Computed values

r²SCAN+SOC gives Zr4PtZn (space group Cmmm) a formation energy of -0.48 eV per atom. MACE-MPA-0 (machine-learned potential) gives Y3LuGaB3 (space group Cm) a volume of 18.6 Å³ per atom. GGA-PBEsol gives Ag4S3 (space group I41/amd) (remark: without LO-TO splitting) a highest zone-center phonon frequency of 367 cm⁻¹. HSE predicts that MoAl4 (space group I4/m) (constrained to the CoAl4 lattice) has a density of states within about 0.2 eV of the Fermi level of 0.479 states/eV per atom. r²SCAN gives AgIr7 (space group P4/mmm) (under biaxial strain of -0.5% in the (110) plane) a strain normal to the (110) plane of 0.402 %. SevenNet-0+D3(BJ) (machine-learned potential) gives In2BiSbS2 (space group Cm) (under uniaxial strain of -1% in the [010] direction) an energy relative to the unstrained cell of 0.151 meV/atom and a uniaxial stress, positive in tension of -0.184 GPa. PET-OMat-S (machine-learned potential) predicts that Hf2ZrCuN (space group P4/mmm) has an elastic constant C44 of 65.10 GPa, a Poisson's ratio (Hill average) of 0.280, a longitudinal speed of sound in a polycrystal of 5.088 km/s, a transverse speed of sound in a polycrystal of 2.814 km/s and an elastic Debye temperature of 364.2 K. SevenNet-l3i5 (machine-learned potential) predicts that Ag2Cu (space group I4/mmm) has a lowest optical phonon at the zone centre (negative if imaginary) of 92.99 cm⁻¹. PET-MAD-S 1.6+D3(BJ) (machine-learned potential) predicts that Ga2Al4P3As3 (space group P-4m2) (remark: without LO-TO splitting) has a highest zone-center phonon frequency of 468 cm⁻¹. r²SCAN predicts that Fr2WOCl5 (space group I4mm) (under biaxial strain of +3% in the (001) plane, other dimensions fixed) has an energy relative to the unstrained cell of 4.076 meV/atom and a mean in-plane stress, positive in tension of 0.588 GPa. BLYP predicts that GaSb-I (strained +6.75% in shear between [110] and [001]) has a lowest optical phonon at the zone centre (negative if imaginary) of 183.4 cm⁻¹. r²SCAN+SOC predicts that Cs (space group R-3m) has a volume of 124.2 Å³ per atom. In experiments on Cs (Im-3m), the volume is 110.45 Å³/atom (5 K, diffraction). HSE gives Rb2PdF5 (space group P4/mmm) (pressurized to 5 GPa) a volume of 16.9 Å³ per atom. r²SCAN gives ordered In0.2Ga0.4Al0.4P (space group R3m) a density of 3.589 g/cm³, a mean distance to the nearest neighbour of 2.378 Å, a lattice constant a of 3.923 Å, a lattice constant c of 48.22 Å and a mean distance from the P site to its 4 nearest neighbours of 2.407 Å. r²SCAN gives delta′-NbN (+1.6% axial strain along [0001] at fixed cross-section) (remark: without LO-TO splitting) a highest zone-center phonon frequency of 642 cm⁻¹. GGA-PBEsol predicts that Mg2HgSTe2 (space group Imm2) (remark: doubtful) has a mean electronic relative permittivity of 7.203 and a long-wavelength refractive index (mean over directions) of 2.684. HSE predicts that LaNiO2 (space group P4/mmm) (-3% biaxial strain in the (100) plane) has a density of states within about 0.2 eV of the Fermi level of 0.057 states/eV per atom, a spin polarisation near the Fermi level of 68.32 % and a largest spin moment on one atom of 1.005 μB. PET-OMat-S (machine-learned potential) gives Sc4Al3Ga (space group Cm) a volume of 20.1 Å³ per atom. HSE predicts that Zr2Te (space group P6_3/mmc) has a volume of 24.1 Å³ per atom. MACE-MPA-0 (machine-learned potential) gives Si5C3 (space group R3m) (-1% uniaxial strain along [0001]) a volume of 12.2 Å³ per atom. r²SCAN+D3(BJ) gives HfPt2S5Se (space group P3m1) a theoretical smallest direct gap of 1.135 eV. GGA-PBEsol predicts that LiGaSSe (space group I2_12_12_1) (under biaxial strain of -2% in the (010) plane) has a volume of 20.8 Å³ per atom. HISS predicts that CaScNi2Ga2 (space group P-3m1) has a volume of 18.0 Å³ per atom. vdW-DF3-opt2 gives Ta2Nb2V2AsP5 (space group Cm) (remark: doubtful: it includes the strain energy of another functional's geometry) a formation energy of -0.87 eV per atom.